DFT results

crystal & symmetry & case & functional & remark & result & experiment \\
\hline
ZrAuAl & F-43m & - & DFT-PBEsol & - & shear modulus (Hill average) 57.43 GPa; Young's modulus (Hill average) 149.9 GPa; elastic constant C11 192.0 GPa; elastic constant C12 96.65 GPa; elastic constant C44 65.04 GPa; Poisson's ratio (Hill average) 0.305 & - \\
rutile-type O$_{2}$Ru & - & Re-on-Ru substitution, 1 in 8 & r2SCAN-L & doubtful: the cells may be in different spin or electronic states, so their differences needn't come from the stated change & density of states within about 0.4 eV of the Fermi level 0.602 states/eV per atom; spin polarisation near the Fermi level 3.10 %; net spin moment of the cell 0.821 μB; largest spin moment on one atom 0.933 μB & - \\
B1 NpS(001) surface & - & 10.8 Å film & MVS & - & density of states within about 0.2 eV of the Fermi level 0.775 states/eV per atom; spin polarisation near the Fermi level 36.33 %; largest spin moment on one atom 3.922 μB & - \\
cubic BaNaNbO$_{6}$Zr & F$\bar{4}$3m & neutral native O interstitial, 30-atom cell & DFT-r2SCAN & - & largest shift of a host atom 0.688 Å & - \\
monoclinic SSbSe & Cm & - & HSE06+D3 & - & mean distance from Se to its nearest neighbour 2.390 Å; mean distance from S to its nearest neighbour 2.329 Å & - \\
AgMnSnTe$_{3}$ & - & (001) thin film, about 9 Å thick (on the ordered crystal's own axes), with S for the outermost Te & DFT-HSE06 & - & theoretical band gap 0.00 eV & - \\
rhombohedral Al$_{6}$Ge$_{5}$ & R$\bar{3}$c & Bi-on-Al substitution, 2.78% Bi & N12-SX & - & theoretical widest gap near the Fermi level 0.419 eV; theoretical gap between filled and empty levels 0.419 eV & - \\
ZnO & Pbca & neutral Zn interstitial, 32-atom cell, Zn-rich & DFT-r2SCAN & - & formation energy 2.98 eV & - \\
orthorhombic O$_{2}$SrZn(100) surface & Pnma & 8.7 Å film & HSE03 & doubtful: the cells may differ in a second way, such as a distortion that only some of them made, so their differences needn't come from the stated change & theoretical band gap 2.43 eV & O2SrZn (Pnma): band gap = 3.95 eV (nanostructure, optical absorption edge) \\
tetragonal ordered Ru$_{2}$ZnSn$_{0.5}$Ge$_{0.5}$ & P4/mmm & Pb-on-Sn substitution, 1 in 4 & DFT-HSE06 & - & substitution energy 1.54 eV & - \\
orthorhombic Al$_{4}$HfNi$_{2}$Y(010) surface & Amm2 & 4.1 Å film & PET-OMat-S (machine-learned potential) & - & surface energy 1.62 J/m2 & - \\
Ta2Fe3Co & - & (10-10) film, about 12 Å thick (on the ordered crystal's own axes), with Ru for the outermost Fe & DFT-PBEsol & - & mean distance to the nearest neighbour 2.446 Å; height between the outermost atoms 11.15 Å; distance from a replaced site to the nearest atom of the rest of the film 2.437 Å & - \\